Computed values

- B1 ScSe: AM05 mean atomic volume 19.7 Å3/atom [measured: volume 20.09 Å³/atom (diffraction)]
- BN (P-6m2): r2SCAN+rVV10 mean atomic volume 8.8 Å3/atom [measured: BN (F-43m): volume 5.91 Å³/atom (diffraction)]
- InScGaN<sub>3</sub> (I4mm): DFT (r2SCAN) mean atomic volume 11.3 Å3/atom
- lithium niobite (NbLiO<sub>2</sub>), +1.5% equibiaxial strain in (0001): DFT (LDA) mean atomic volume 9.4 Å3/atom [measured: unstrained NbLiO2 (P63/mmc): volume 9.66 Å³/atom (diffraction)]
- ZnCdSe<sub>2</sub> (P3m1): DFT (LDA) mean atomic volume 24.1 Å3/atom
- B2 AuY: DFT (r2SCAN) mean atomic volume 23.0 Å3/atom [measured: volume 22.54 Å³/atom (diffraction)]
- AlCu<sub>2</sub>Mo (F-43m): DFT-PBEsol mean atomic volume 13.2 Å3/atom
- Ti2VCN2 (I4mm): PET-OMAD-S (machine-learned potential) mean atomic volume 9.2 Å3/atom
- cubic TiH<sub>2</sub>: DFT-PBE mean atomic volume 7.2 Å3/atom [measured: volume 7.42 Å³/atom (diffraction)]
- rock salt TiC, P = 6 GPa: GFN1-xTB (tight binding) mean atomic volume 9.6 Å3/atom [measured: TiC (Fm-3m) at ambient pressure: volume 10.13 Å³/atom (diffraction)]
- OsAl2 (I4/mmm): DFT (LDA) mean atomic volume 13.5 Å3/atom
- B2 HfRu (Pm-3m): DFT-PBE mean atomic volume 17.1 Å3/atom [measured: volume 16.90 Å³/atom (diffraction)]
- GaAlScN<sub>3</sub> (P3m1): DFT-PBEsol mean atomic volume 9.6 Å3/atom
- Al2PSb (P-4m2): LAK mean atomic volume 25.4 Å3/atom
- Y2AlN3 (P-3m1): DFT-PBE mean atomic volume 12.7 Å3/atom
- B4 ZnO, P = 5 GPa: Tersoff (force field) mean atomic volume 11.4 Å3/atom [measured: ZnO (P63mc) at ambient pressure: volume 11.90 Å³/atom (293 K, diffraction)]
- antifluorite Rb2S (Fm-3m), +1.6% biaxial strain in the (001) plane: MS2 mean atomic volume 39.6 Å3/atom [measured: unstrained Rb2S (Fm-3m): volume 37.31 Å³/atom (diffraction)]
- GaIn<sub>2</sub>N<sub>3</sub> (P-3m1): MACE-MPA-0 (machine-learned potential) mean atomic volume 11.9 Å3/atom
- HgCdSe<sub>2</sub> (P3m1): DFT-PBEsol mean atomic volume 28.7 Å3/atom
- MgAl2O4 spinel (Fd-3m): TPSS mean atomic volume 9.6 Å3/atom [measured: volume 9.87 Å³/atom (diffraction)]
- hcp Cd (P63/mmc): DFT (r2SCAN) mean atomic volume 21.8 Å3/atom [measured: volume 21.59 Å³/atom (diffraction)]
- InScN<sub>2</sub> (R-3m): PET-OMat-S (machine-learned potential) mean atomic volume 12.3 Å3/atom
- Mo2CoNi (Pmmm): DFT (r2SCAN) mean atomic volume 12.8 Å3/atom
- Na<sub>3</sub>CsI<sub>4</sub> (Pm-3m): PET-OMAD-S (machine-learned potential) mean atomic volume 41.2 Å3/atom
- AlAg (I4<sub>1</sub>/amd): DFT-PBEsol mean atomic volume 16.2 Å3/atom [measured: AlAg (R-3m): volume 17.18 Å³/atom (diffraction)]
- Al<sub>2</sub>NbTi (I-4m2): DFT (r2SCAN) mean atomic volume 16.5 Å3/atom
- Ge-I, -1.5% equibiaxial strain in (001): LAK mean atomic volume 23.8 Å3/atom [measured: unstrained Ge (Fd-3m): volume 22.63 Å³/atom (298 K, diffraction)]
- 2H-ZnS, -0.75% equibiaxial strain in (0001): DFT-PBEsol mean atomic volume 19.0 Å3/atom [measured: unstrained ZnS (P63mc): volume 19.81 Å³/atom (diffraction)]
- Mo2AsP (P-6m2): PET-OMAD-S (machine-learned potential) mean atomic volume 14.9 Å3/atom
- Be2C (Fm-3m), at 20 GPa: RPBE mean atomic volume 6.4 Å3/atom [measured: Be2C (Fm-3m) at ambient pressure: volume 6.77 Å³/atom (diffraction)]
- diamond cubic Si, P = 8 GPa: DFT-PBE mean atomic volume 18.9 Å3/atom [measured: Si (Fd-3m) at ambient pressure: volume 20.02 Å³/atom (300 K, diffraction)]
- In<sub>2</sub>ScGaN<sub>4</sub> (R-3m): DFT (LDA) mean atomic volume 11.1 Å3/atom